First-principles data

Q: What does r²SCAN give for CsCl-type GdAl in Pm-3m?
A: The rigidity modulus is 36 GPa and the Young's modulus of elasticity is 90 GPa.

Q: What does r2SCAN+U give for Mo2O(PO4)2 in Pnma (remark: the magnetic order is undecided)?
A: The net magnetic moment μ is 0.31 μ_B/atom.

Q: What does evGW0 from r2SCAN give for scheelite-type strontium molybdate(VI) in I41/a?
A: The evGW0 direct band gap is 6.58 eV.

Q: What does PBEsol give for MgZr2O5 in Cmcm?
A: The net magnetic moment μ is 0.00 μ_B/atom.

Task: estimate the HSE06 result for barium aluminum oxide (BaAl2O4) in P6322.
Answer: calculated minimum vertical gap between the valence and conduction bands 5.77 eV and calculated band gap including spin-orbit coupling 5.61 eV
In the lab, BaAl2O4 (P63) shows an optical gap of 6.5 eV (roughly, at 10 K, by ultraviolet excitation spectroscopy, on a powder).

Q: What does r²SCAN give for Na2ZrS3 in C2/m?
A: The atomic volume is 21.0 Å³ per atom.

Task: estimate the r²SCAN result for NaSrMnH6 in F-43m.
Answer: calculated energy gap 0.77 eV

Q: What does r2SCAN+rVV10 give for the (110) facet of silver gallium ditelluride (AgGaTe2) in I-42d?
A: The specific surface energy is 0.40 J m⁻².

Task: estimate the r2SCAN+U result for double perovskite Ba2MnMoO6.
Answer: E(lowest collinear) − E(spin spiral) 0.0 meV per magnetic atom, twist rate of the spin spiral 0 ° per nm, spin-spiral turn angle between the closest neighbors that turn, measured from collinear alignment 0.00 degrees and portion of the energy cost of twisting the magnetic order offset by frustrated couplings 5 %

Task: estimate the r²SCAN result for TiSi2 in P6422.
Answer: B0 151 GPa
In the lab, TiSi2 (Fddd) shows a bulk modulus of 148.9 GPa (single crystal, Hill average of Nakamura's measured elastic constants).

Task: estimate the r²SCAN result for Li5InSn in R3m.
Answer: net magnetic moment μ 0.00 μ_B/atom

Q: What does r²SCAN give for the (22-1) facet of SbO(PO4) in C2/c (remark: may be polar)?
A: The specific surface energy is 1.31 J m⁻².

Q: What does r²SCAN give for Cu2ZnSnSe2S2 in Pmn21?
A: The calculated minimum vertical gap between the valence and conduction bands is 0.24 eV.

Task: estimate the r²SCAN result for Cd15PdO8Te8 in C2.
Answer: D_calc 6.50 g/cm³, energy relative to competing phases 176 meV atom⁻¹ and cohesive energy 2.63 eV per atom

Task: estimate the r2SCAN+rVV10 result for La2AuSb4 in P-4m2.
Answer: calculated energy gap 0.00 eV

Q: What does derived from HSE06, and from the study of a defect (r2SCAN, against HSE06's band edges) give for interstitial hydrogen in alpha-cristobalite silicon(IV) oxide?
A: The energy of formation of singly positively charged hydrogen with the Fermi energy at the hydrogen donor level is 3.13 eV.